crystal	symmetry	theory	theoretical electronic band gap [eV]	experiment
Zr3Nb2Si3C	P63/mcm	PBE	0.00	-
Mn2F5	C2/m	r²SCAN+U	0.84	-
Cs2PdI6	Fm-3m	r²SCAN+rVV10	0.00	-
KHAs2O6	P1	HSE06	5.41	-
Hg7O6F2	C2	r²SCAN+D4	1.61	-
K2Pt3Se4	Fmmm	r²SCAN+rVV10	0.96	-
2H-TaTe2	P63/mmc	rev-vdW-DF2	0.00	TaTe2 (C2/m): band gap 0 eV (metallic, no gap)
Bi2Cd3O6	P-1	HSE06	2.48	-
AgCd2GaS4	Pmn21	HSE06	2.22	band gap 2.15 eV (300 K)
SiHS	R-3	HSE06	4.04	-
Na2ZnTiO4	P2/c	DD-r²SCANH with spin-orbit coupling	5.70	-
SrI2 (strontium iodide)	Pnma	HSE06	4.67	-
Cu2TiCl6	R-3	HSE06	1.89	-
TlCr3V2S8	Cm	r2SCAN	0.62	-
YAgTe2	Fd-3m	HSE06	1.61	-
NaCa2LaS4	I4/mmm	HSEsol	3.13	-
BaAgSF	P4/nmm	an optimally tuned hybrid with spin-orbit coupling	3.03	-
Mn4Co4C	I4/mmm	r2SCAN	0.00	-
La2NBr3	Ibam	HSE06	4.08	-
CuCrP2Se6 (copper chromium selenophosphate)	R3	PBE	1.07	-
cubic sodium tetraselenophosphate	I-43m	HSE06	2.01	-
Sr3WO6 (tristrontium tungstate)	P21/c	HSE06	4.55	-
KAuSe	P63/mmc	r2SCAN	0.00	-
Cu3ScO6	R-3m	r2SCAN	0.91	-
BaLuO(BO3)	P-6	HSE06	5.34	-
LuBi(BO3)2	P-1	r2SCAN	3.63	-
CoWOF6	Cm	PBE	0.09	-
ScOI	Pmmn	GW (G0W0@r²SCAN)	4.39	-
BeSiO3	Ibca	HSE06	7.68	-
KAgZnF4	I4mm	HSE06	4.31	-
NaCuBe2As2	R-3m	HSE06+D3	1.02	-
KAlSe2	I4/mcm	DD-r²SCANH with spin-orbit coupling	4.84	-